Computed values

rhombohedral B<sub>3</sub>Li<sub>2</sub>Si [No. 166] was studied in hybrid DFT (HSE06), where its calculated minimum direct energy gap equals 2.15 eV. tetragonal LaO<sub>8</sub>VZr<sub>2</sub> [No. 121] was studied in hybrid DFT (HSE06), where its calculated minimum direct energy gap equals 4.06 eV. Within r2SCAN+rVV10, CsTh2Sb3 [P21/m] is found to have a calculated minimum direct energy gap of 0.53 eV. rhombohedral AlNaP<sub>2</sub>Sn [No. 160] was studied in hybrid DFT (HSE06), where its calculated minimum direct energy gap equals 2.32 eV. Within hybrid DFT (HSE06), tetragonal Cl<sub>7</sub>Cs<sub>3</sub>Sn<sub>2</sub> [No. 139] is found to have a calculated minimum direct energy gap of 1.76 eV. orthorhombic BaHfO<sub>6</sub>RbTa [No. 63] was studied in hybrid DFT (HSE06), where its calculated minimum direct energy gap equals 3.57 eV. perovskite SrHfS3 [Pnma] was studied in hybrid DFT (HSE06), where its calculated minimum direct energy gap equals 2.32 eV. Within DFT (r2SCAN), rhombohedral LaNiO<sub>3</sub> [No. 148] is found to have a calculated minimum direct energy gap of 1.00 eV. Within hybrid DFT (HSE06), hexagonal BeCMg [No. 194] is found to have a calculated minimum direct energy gap of 2.52 eV. Within hybrid DFT (HSE06), trigonal BaO<sub>3</sub>Sr<sub>2</sub> [No. 164] is found to have a calculated minimum direct energy gap of 4.15 eV. Within DFT (r2SCAN), Si2ON2 [Pbcn] is found to have a calculated minimum direct energy gap of 5.71 eV. Within HSE06+D3, tetragonal AgCuSiSrTe<sub>4</sub> [No. 82] is found to have a calculated minimum direct energy gap of 0.78 eV, a calculated energy gap including spin-orbit interaction of 0.79 eV, a calculated density of 5.99 g cm⁻³ and an energy relative to competing phases of 34 meV/atom. orthorhombic Sr<sub>2</sub>SnO<sub>4</sub> (strontium orthostannate) [No. 55] was studied in hybrid DFT (HSE06), where its calculated minimum direct energy gap equals 4.26 eV, its calculated density equals 5.76 g cm⁻³ and its energy relative to competing phases equals 32 meV/atom. Measurements on Sr2SnO4 (Cmce) find an optical gap of 4.6 eV (roughly, at an unstated temperature, by optical absorption). monoclinic InNa<sub>5</sub>Te<sub>3</sub> [No. 14] was studied in r2SCANh, where its calculated minimum direct energy gap equals 2.62 eV, its calculated energy gap including spin-orbit interaction equals 2.51 eV, its calculated density equals 3.56 g cm⁻³ and its energy relative to competing phases equals 84 meV/atom. monoclinic Cu<sub>2</sub>RaS<sub>4</sub>Th [No. 4] was studied in hybrid DFT (HSE06), where its calculated minimum direct energy gap equals 2.62 eV and its calculated energy gap including spin-orbit interaction equals 2.61 eV. tetragonal Be<sub>4</sub>O<sub>6</sub>Th [No. 121] was studied in hybrid DFT (HSE06), where its calculated minimum direct energy gap equals 5.76 eV and its calculated energy gap including spin-orbit interaction equals 5.55 eV.